monoclinic MgCd2ZnSSe3 [Pm, no. 6]
functional: DFT-HSE06
calculated density: 4.674 g/cm3
avg. NN distance rNN: 2.520 Å
cell length a: 7.252 Å
unit cell dimension b: 4.168 Å
c: 7.267 Å
∠(a, c) of the conventional cell: 109.3 °

trigonal TaZr2S5Se [P3m1, no. 156]
functional: DFT-PBEsol
remark: doubtful: it includes the strain energy of another functional's geometry
ΔEf: -1.3 eV atom⁻¹

cubic CmNi2 [Fd-3m, no. 227]
functional: PBEsol+SOC
remark: not the ground state
calculated bandgap energy: 0.0 eV

hexagonal SrAgBi [P-6m2, no. 187]
functional: DFT-HSE06
average volume per atom: 31 Å3/atom
observed: SrAgBi (P63/mmc): volume 29.10 Å³/atom (diffraction)

orthorhombic TaMo [Cmme, no. 67]
functional: HSEsol
electronic DOS in a window of about ±0.2 eV centered on the Fermi energy: 0.572 states/eV per atom
average Fermi velocity: 6.626 10⁵ m/s

triclinic Cs3RbPd2Te2Se2 [P1, no. 1]
functional: DFT-PBEsol
vL (polycrystal): 2.535 km s⁻¹
polycrystalline shear wave velocity: 1.205 km s⁻¹
Debye temperature (elastic): 125.2 K

rhombohedral YZnAsO [R-3m, no. 166]
functional: DFT-PBEsol
remark: doubtful
average ε∞: 9.416
n∞ (orientational average): 3.069

tetragonal NaAgCdSiTe4 [I-4, no. 82]
functional: DFT-r2SCAN
remark: without LO-TO splitting
highest Γ-point phonon frequency: 348 cm^-1

tetragonal HfSnO4 [I-4m2, no. 119], -0.8% biaxial strain in the (110) plane
functional: DFT-r2SCAN
strain perpendicular to the (110) plane: 0.978 %

tetragonal TiRhCu2Al8 [P422, no. 89]
functional: DFT-PBEsol
ΔEf: -0.2 eV atom⁻¹

cubic MgTiCu4 [F-43m, no. 216]
functional: SCAN
electronic DOS in a window of about ±0.2 eV centered on the Fermi energy: 0.491 states/eV per atom

Cu2Sb-type manganese aluminum germanide [P4/nmm, no. 129], at 10 GPa
functional: DFT-HSE06
total magnetic moment per atom: 1.1 μ_B/atom
observed: MnAlGe (Cu2Sb type, P4/nmm) at ambient pressure: saturation moment per atom 0.567 μB

SrAu4P2 [R-3m]
functional: DFT-PBEsol
elastic stiffness c33: 105.8 GPa
elastic stiffness c44: 16.20 GPa
Poisson's ratio from the Hill-averaged bulk and shear moduli: 0.413
vL (polycrystal): 3.095 km s⁻¹
polycrystalline shear wave velocity: 1.189 km s⁻¹
Debye temperature (elastic): 149.8 K

monoclinic YCuS2 [P2/m, no. 10]
functional: PET-OMAD-S (machine-learned potential)
average volume per atom: 20 Å3/atom
observed: YCuS2 (Pnma): volume 21.06 Å³/atom (diffraction)

SrCd3S4 [P4/mmm], on the lattice of SrCa3S4
functional: LC-ωPBE
calculated direct band gap: 6.341 eV

ZrNiCu4 [F-43m], on the lattice of ZrAuCu4
functional: DFT-PBEsol
electron-phonon coupling parameter: 0.176
electron mean free path (EMFP) at room temperature: 9.704 nm

Mg3ZrAg4 [P4/mmm]
functional: DFT-PBEsol
bulk elastic modulus: 82 GPa

rhombohedral Ge5Si3 [R3m, no. 160]
functional: DFT-HSE06
calculated direct band gap: 1.338 eV

NbOI2 [C2]
functional: r2SCAN+D3(BJ)-ATM
ΔEf: -1.6 eV atom⁻¹

orthorhombic SrO3 [Aea2, no. 41], +3% shear strain between [100] and [010]
functional: r2SCAN+D4
elastic strain energy: 1.305 meV per atom
shear component of the stress tensor: 0.989 GPa

AlB3P2Sb2 [Cmm2]
functional: PET-OMat-S (machine-learned potential)
average volume per atom: 17 Å3/atom

cubic Mn2CoGe [F-43m, no. 216], +1.5% uniaxial strain along [001], other dimensions held
functional: DFT-PBEsol
remark: doubtful; without LO-TO splitting
highest Γ-point phonon frequency: 262 cm^-1

hexagonal ZrSe [P63mc, no. 186]
functional: DFT-r2SCAN
ΔEf: -1.0 eV atom⁻¹

CaLu2Au3 [P4/mmm]
functional: rSCAN
ΔEf: -0.9 eV atom⁻¹